Computed values

| Crystal | Space group | System | Theory | Result | experiment |
|---|---|---|---|---|---|
| AuAgN4Te2 | No. 2 | - | HLE17 | calculated smallest valence-to-conduction band gap at the same k-point 0.782 eV | - |
| TlLiCs2Cl6 | No. 225 | ε_biax = +1% in the (001) plane | HSE06 | calculated smallest valence-to-conduction band gap at the same k-point 2.826 eV | - |
| Zn4Cd4S5Se3 | No. 160 | constrained to the Mg4Zn4S5Se3 lattice | HISS | calculated smallest valence-to-conduction band gap at the same k-point 2.246 eV | - |
| Na2HgSiS4 | I-42m | on the lattice of Ag2HgSiS4 | HISS+SOC | calculated smallest valence-to-conduction band gap at the same k-point 3.524 eV | - |
| BiO2 (dibismuth tetroxide) | No. 15 | uniaxially strained by +1% along [001] | HISS | calculated smallest valence-to-conduction band gap at the same k-point 3.314 eV; E_strained − E_unstrained 0.335 meV per atom; uniaxial stress (tension positive) 0.842 GPa | unstrained BiO2 (monoclinic, C2/c): optical gap = 2.0 eV (powder, UV-Vis diffuse reflectance) |
| Lu2O3 (lutetium sesquioxide) | No. 62 | constrained to the Y2O3 lattice | r2SCAN | calculated smallest valence-to-conduction band gap at the same k-point 3.578 eV | unstrained Lu2O3 (Ia-3): band gap = 5.79 eV (optical spectra) |
| SrGaAlS4 | P4/nbm | - | vdW-DF3-opt1 | calculated smallest valence-to-conduction band gap at the same k-point 2.704 eV | - |
| TlMn2AgTe4 | No. 121 | - | HISS | calculated smallest valence-to-conduction band gap at the same k-point 1.725 eV; harmonic mean of the directional hole effective masses 0.346 m₀; arithmetic mean of the Voigt and Reuss shear moduli 13.80 GPa; Young's modulus (Voigt–Reuss–Hill average) 37.14 GPa; maximum local spin moment 4.662 μB; Poisson's ratio (Voigt–Reuss–Hill average) 0.346 | - |